- BaPtCdGa2 (I-4m2), -2.25% uniaxial strain along [110]: DFT-PBEsol V/N 22.2 Å^3/atom
- Ba4P2S (Fd-3m, #227): PET-OMAD-S (machine-learned potential) V/N 40.9 Å^3/atom
- La2Pd4As3Sb (P-4m2): PET-OMat-S (machine-learned potential) V/N 20.8 Å^3/atom
- Cu3Co4Ni5 (Pmm2, #25), at a pressure of 10 GPa: DFT-PBEsol V/N 10.2 Å^3/atom
- TaSnSi4CGe5 (R3, #146): MACE-MPA-0 (machine-learned potential) V/N 19.1 Å^3/atom
- Ag2Sb2MnTe6 (C2/m, #12): r2SCAN+rVV10 V/N 28.2 Å^3/atom
- Co3PtCu (R3m, #160): DFT-PBEsol V/N 11.8 Å^3/atom
- MnCoGe (P6_3/mmc, #194), uniaxially strained by -2.25% along [11-20]: hybrid DFT (HSE06) (remark: doubtful) V/N 13.1 Å^3/atom
- ZnMn2SnO6 (R3, #146), spin-unpolarized: DFT (r2SCAN) V/N 9.9 Å^3/atom
- Ti6NiBi2 (P-62m, #189): PET-OMat-S (machine-learned potential) V/N 18.6 Å^3/atom
- CdHg2Zn2S5 (R3m, #160), at a pressure of 2 GPa: DFT (r2SCAN) V/N 22.5 Å^3/atom
- Tm5Ni2Tl2 (Pbam, #55): DFT-PBE V/N 23.4 Å^3/atom
- Mn3Ga (Pm-3m, #221): DFT (LDA) V/N 11.1 Å^3/atom
- W3Ta2TiAl2 (Pm): HSE12s V/N 16.0 Å^3/atom
- YAg2Zn (C2/c): DFT-PBEsol V/N 19.2 Å^3/atom
- SrPb3 (R-3m, #166): DFT-PBEsol V/N 30.6 Å^3/atom; vs expt.: SrPb3 (P4/mmm): volume = 30.84 Å³/atom (diffraction)
- Rb3NbSe3Te (Cmc2_1, #36), 40% unlike-species pairs, Cm ordering: DFT (r2SCAN) V/N 38.4 Å^3/atom
- Al2Se5 (C2/m), at 4.5 GPa: HSE06+D3 V/N 21.7 Å^3/atom
- MgTiBr6 (R-3): DFT-PBEsol V/N 26.3 Å^3/atom
- hexagonal Gd2O3 (P-3m1): SevenNet-l3i5 (machine-learned potential) V/N 14.5 Å^3/atom; vs expt.: Gd2O3 (Ia-3): volume = 15.80 Å³/atom (293 K, diffraction)
- VAg3 (I4/mmm, #139): DFT (r2SCAN) (remark: not the ground state) V/N 17.1 Å^3/atom
- TlGaF6 (R-3): vdW-DF-cx V/N 13.4 Å^3/atom
- Pb2MgZnTe4 (Pmmm, #47): DFT (r2SCAN) V/N 30.4 Å^3/atom
- ScAsS (P4/nmm, #129): DFT-PBEsol V/N 17.6 Å^3/atom